Computed values

Au in Fm-3m, #225 / DFT (r2SCAN) / density of states within about 0.4 eV of the Fermi energy 0.296 states/eV per atom / G_VRH 25.15 GPa / Hill-averaged Young's modulus 71.57 GPa / elastic tensor component C11 173.8 GPa / elastic tensor component C12 145.4 GPa / elastic tensor component C44 36.86 GPa; vs observed: shear modulus = 27.9 GPa (polycrystal, cast block, average over directions, torsion), Young's modulus = 80 GPa, C11 = 192.44 GPa (single crystal, 296.5 K), C12 = 163.8 GPa (fcc, single crystal, 298 K, adiabatic), C44 = 42.4 GPa (single crystal, 300 K)
Y2Ge2O7 in C2/m, #12 / DFT (PBEsol) / ρ 4.694 g/cm³ / average nearest-neighbor distance ⟨d_NN⟩ 1.842 Å / unit-cell edge length a 6.964 Å / length of lattice vector b 9.118 Å / unit-cell parameter c 4.958 Å / angle between the a and c axes of the conventional cell 102.1 °
PtAl, (001) surface slab, thickness ≈ 7 Å, Ni substituted for the outermost Al / DFT (PBEsol) / work function Φ 5.1 eV
LiSbSe2 in P21/m, #11 / PET-OMat-S (machine-learned potential) (remark: doubtful) / bulk modulus K 37 GPa
La4InSnGe4 in P4/m, neutral La vacancy, 30-atom cell / DFT (PBE) / density of states within about 0.4 eV of the Fermi energy 0.507 states/eV per atom
MoS2, Cl atom occupying a S lattice site (Cl_S) in a sheet, x_Cl = 7.14% / DFT (r2SCAN) / net magnetic moment of the simulation cell (spin only) 1 μB / largest atomic spin magnetic moment 0.319 μB
Hf3Ge2 in P4/mbm, (100) surface, 14.2 Å film / DFT (PBEsol) / E_surf 2.4 J/m^2
Ti2SiO6 in C2, #5 / DFT (PBE) / highest phonon frequency at q = 0 for the cell used in the calculation 1029 cm⁻¹ / enthalpy of mixing ΔH_mix from the P3221 end members SiO2 and TiO2 2.820 meV atom⁻¹